{"compound": "TiRh₃", "space_group": "Pm3̄m", "system": "+1.2% biaxial strain in the (110) plane", "method": "MVS", "theoretical bandgap [eV]": 0.0, "experiment": "unstrained TiRh3 (Pm-3m): band gap = 0 eV (a metal, no gap)"}
{"compound": "Ba₄SrCaN₂Bi₂", "space_group": "Cmmm", "method": "SOGGA", "volume [Å^3/atom]": 30}
{"compound": "zinc germanium arsenide", "space_group": "P4̄m2", "method": "PBEsol", "volume [Å^3/atom]": 22, "experiment": "ZnGeAs2 (I-42d): volume = 22.40 Å³/atom (diffraction)"}
{"compound": "HfZrTi₆N₈", "space_group": "Fmmm", "system": "+1.5% shear strain between [100] and [010]", "method": "PBEsol", "near-Fermi-level density of states (DOS, window half-width ≈ 0.4 eV) [states/eV per atom]": 0.394, "ΔE vs. the undeformed cell [meV/atom]": 1.092, "shear component of the stress tensor [GPa]": 2.372}